Computed values

With PBEsol, harmonic, we obtain for hexagonal NaBeAs [P6_3/mmc] (element: Na) a lowest Γ-point optical phonon frequency (PBEsol, negative if imaginary) of 66 cm-1, a highest Γ-point phonon frequency without LO-TO splitting (PBEsol) of 582 cm-1, a minimum phonon wavenumber over wave vectors that double the unit cell (DFT-PBEsol, negative when imaginary) of 43 cm-1, a largest imaginary phonon frequency from PBEsol (shown as negative, 0 if none) of 0 cm-1, a maximum phonon frequency (PBEsol) of 616 cm-1 and an average phonon frequency (PBEsol) of 258 cm-1.
With PBEsol, harmonic, we obtain for hexagonal BaTiS3 [P6_3/mmc] (element: Ba) a lowest Γ-point optical phonon frequency (PBEsol, negative if imaginary) of -124 cm-1, a highest Γ-point phonon frequency without LO-TO splitting (PBEsol) of 450 cm-1, a minimum phonon wavenumber over wave vectors that double the unit cell (DFT-PBEsol, negative when imaginary) of -106 cm-1, a largest imaginary phonon frequency from PBEsol (shown as negative, 0 if none) of -124 cm-1 and a maximum phonon frequency (PBEsol) of 450 cm-1. In the lab, BaTiS3 (hexagonal room-temperature phase, P63cm) shows a highest zone-centre phonon of 385 cm⁻¹ (300 K, polarized Raman).
Calculations on tetragonal Li4Ba3Cu2S6 [I4/mmm] (element: Cu) with PBEsol, harmonic yield a lowest Γ-point optical phonon frequency (PBEsol, negative if imaginary) of 39 cm-1, a highest Γ-point phonon frequency without LO-TO splitting (PBEsol) of 478 cm-1, a minimum phonon wavenumber over wave vectors that double the unit cell (DFT-PBEsol, negative when imaginary) of 20 cm-1, a largest imaginary phonon frequency from PBEsol (shown as negative, 0 if none) of 0 cm-1, a maximum phonon frequency (PBEsol) of 486 cm-1 and an average phonon frequency (PBEsol) of 211 cm-1.
With PBEsol, harmonic, we obtain for cubic GdPt4Hg [F-43m] a lowest Γ-point optical phonon frequency (PBEsol, negative if imaginary) of 37 cm-1, a highest Γ-point phonon frequency without LO-TO splitting (PBEsol) of 247 cm-1, a minimum phonon wavenumber over wave vectors that double the unit cell (DFT-PBEsol, negative when imaginary) of 30 cm-1, a largest imaginary phonon frequency from PBEsol (shown as negative, 0 if none) of 0 cm-1, a maximum phonon frequency (PBEsol) of 247 cm-1 and an average phonon frequency (PBEsol) of 106 cm-1.
With PBEsol, harmonic, we obtain for orthorhombic SrHfO3 [Imma] a lowest Γ-point optical phonon frequency (PBEsol, negative if imaginary) of 74 cm-1, a highest Γ-point phonon frequency without LO-TO splitting (PBEsol) of 808 cm-1, a minimum phonon wavenumber over wave vectors that double the unit cell (DFT-PBEsol, negative when imaginary) of -66 cm-1, a largest imaginary phonon frequency from PBEsol (shown as negative, 0 if none) of -66 cm-1 and a maximum phonon frequency (PBEsol) of 809 cm-1.
With PBEsol, harmonic, we obtain for ThTi2O6 [C2/m] (element: Th) a lowest Γ-point optical phonon frequency (PBEsol, negative if imaginary) of 107 cm-1, a highest Γ-point phonon frequency without LO-TO splitting (PBEsol) of 751 cm-1, a minimum phonon wavenumber over wave vectors that double the unit cell (DFT-PBEsol, negative when imaginary) of 35 cm-1, a largest imaginary phonon frequency from PBEsol (shown as negative, 0 if none) of 0 cm-1, a maximum phonon frequency (PBEsol) of 799 cm-1 and an average phonon frequency (PBEsol) of 356 cm-1. Measurements on ThTi2O6 (C2/m) find a highest zone-centre phonon of 765 cm⁻¹ (brannerite (monoclinic), ceramic, Raman spectroscopy).
Calculations on tetragonal NaLuF4 [I4_1/amd] with PBEsol, harmonic yield a lowest Γ-point optical phonon frequency (PBEsol, negative if imaginary) of 9 cm-1, a highest Γ-point phonon frequency without LO-TO splitting (PBEsol) of 470 cm-1, a minimum phonon wavenumber over wave vectors that double the unit cell (DFT-PBEsol, negative when imaginary) of 52 cm-1, a largest imaginary phonon frequency from PBEsol (shown as negative, 0 if none) of 0 cm-1, a maximum phonon frequency (PBEsol) of 470 cm-1 and an average phonon frequency (PBEsol) of 243 cm-1.
Calculations on hexagonal NaZnSb [P6_3/mmc] (element: Na) with PBEsol, harmonic yield a lowest Γ-point optical phonon frequency (PBEsol, negative if imaginary) of -19 cm-1, a highest Γ-point phonon frequency without LO-TO splitting (PBEsol) of 221 cm-1, a minimum phonon wavenumber over wave vectors that double the unit cell (DFT-PBEsol, negative when imaginary) of 27 cm-1, a largest imaginary phonon frequency from PBEsol (shown as negative, 0 if none) of -19 cm-1 and a maximum phonon frequency (PBEsol) of 235 cm-1.
Calculations on tetragonal BaBe2N2 [I4/mcm] with PBEsol, harmonic yield a lowest Γ-point optical phonon frequency (PBEsol, negative if imaginary) of 85 cm-1, a highest Γ-point phonon frequency without LO-TO splitting (PBEsol) of 1007 cm-1, a minimum phonon wavenumber over wave vectors that double the unit cell (DFT-PBEsol, negative when imaginary) of 75 cm-1, a largest imaginary phonon frequency from PBEsol (shown as negative, 0 if none) of 0 cm-1, a maximum phonon frequency (PBEsol) of 1045 cm-1 and an average phonon frequency (PBEsol) of 477 cm-1.
Calculations on PbCdOCl2 [C2/m] (element: Pb) with PBEsol, harmonic yield a lowest Γ-point optical phonon frequency (PBEsol, negative if imaginary) of 41 cm-1, a highest Γ-point phonon frequency without LO-TO splitting (PBEsol) of 467 cm-1, a minimum phonon wavenumber over wave vectors that double the unit cell (DFT-PBEsol, negative when imaginary) of 19 cm-1, a largest imaginary phonon frequency from PBEsol (shown as negative, 0 if none) of 0 cm-1, a maximum phonon frequency (PBEsol) of 498 cm-1 and an average phonon frequency (PBEsol) of 166 cm-1.
Calculations on rhombohedral Mg2H(BH4)3 [R32] with PBEsol, harmonic yield a lowest Γ-point optical phonon frequency (PBEsol, negative if imaginary) of -22 cm-1, a highest Γ-point phonon frequency without LO-TO splitting (PBEsol) of 2402 cm-1, a minimum phonon wavenumber over wave vectors that double the unit cell (DFT-PBEsol, negative when imaginary) of -25 cm-1 and a maximum phonon frequency (PBEsol) of 2405 cm-1.
With PBEsol, harmonic, we obtain for hexagonal Hf3Ir2PdAl3 [P-62m] a lowest Γ-point optical phonon frequency (PBEsol, negative if imaginary) of 101 cm-1, a highest Γ-point phonon frequency without LO-TO splitting (PBEsol) of 328 cm-1, a minimum phonon wavenumber over wave vectors that double the unit cell (DFT-PBEsol, negative when imaginary) of -41 cm-1, a largest imaginary phonon frequency from PBEsol (shown as negative, 0 if none) of -41 cm-1 and a maximum phonon frequency (PBEsol) of 337 cm-1.